Simulation summary

| compound | symmetry | system | experiment | theory | remark | result |
|---|---|---|---|---|---|---|
| MgZnIn4O8 | F-43m | - | - | PBE+D3(BJ) | - | calculated energy gap 1.5 eV |
| ThIrZn | P-62m | - | - | r2SCAN meta-GGA | - | D(E) averaged from about 0.2 eV below to about 0.2 eV above EF 0.635 states/eV per atom |
| lutetium fluoride | P-3m1 | at 4 GPa | - | PBE+D3 | - | mean atomic volume 14 Å^3/atom |
| CdZn3SeTe3 | P3m1 | at 1.5 GPa | - | HSE06@PBE | - | calculated min. direct gap 1.037 eV |
| Sc2Ge2S5 | P-3m1 | - | - | DFT-LDA | - | orientationally averaged effective hole mass (harmonic average) 0.397 m0 |
| ordered GeS0.5Se0.5 | - | 2D sheet, biaxially strained in plane by +2% | - | GGA-PBEsol | - | orientationally averaged effective hole mass (harmonic average) 0.251 m0; energy difference ΔE with respect to the unstrained lattice 5.844 meV per atom; average in-plane stress (tensile positive) 1.205 N/m |
| NbMoCo6 | P-6m2 | - | - | GGA-PBEsol | doubtful | spin polarization around the Fermi energy 10.57 % |
| nickel(II) bromide | R-3m | at 3 GPa | NiBr2 (R-3m) at ambient pressure: volume = 24.21 Å³/atom (diffraction) | rev-vdW-DF2 | - | mean atomic volume 21 Å^3/atom |
| tin monoxide | Fm-3m | - | SnO (P4/nmm): volume = 18.13 Å³/atom (296 K, diffraction) | PET-OMat-S (machine-learned potential) | - | mean atomic volume 17 Å^3/atom |
| Ba3SnTi2O9 | Cmmm | - | - | revTPSS | doubtful | orientationally averaged effective hole mass (harmonic average) 1.209 m0 |
| Ga2B2N3As | Pmm2 | at 4 GPa | - | HSE06@PBE | - | calculated energy gap 1.2 eV |
| TaNbV2O10 | Pm | - | - | r2SCAN meta-GGA | - | ΔHf -2.7 eV per atom |
| Cu2NiSb | Fm-3m | - | - | GGA-PBEsol | - | D(E) averaged from about 0.2 eV below to about 0.2 eV above EF 0.354 states/eV per atom; Fermi-surface average of vF 6.642 10⁵ m/s |
| aluminum antimonide | - | - | band gap = 1.63 eV (zincblende) | GW (G0W0@PBE) | - | calculated energy gap 1.7 eV |
| Ba2LaNbO6 | Fm-3m | - | - | GW (G0W0@PBE) | - | calculated min. direct gap 4.370 eV |
| CsCaHfNbO6 | F-43m | - | - | GGA-PBEsol | - | crystallographic density Dx 6.578 g cm⁻³; average nearest-neighbor distance 2.185 Å; lattice parameter a 8.172 Å; average of the 12 shortest interatomic distances from the Cs site 2.889 Å |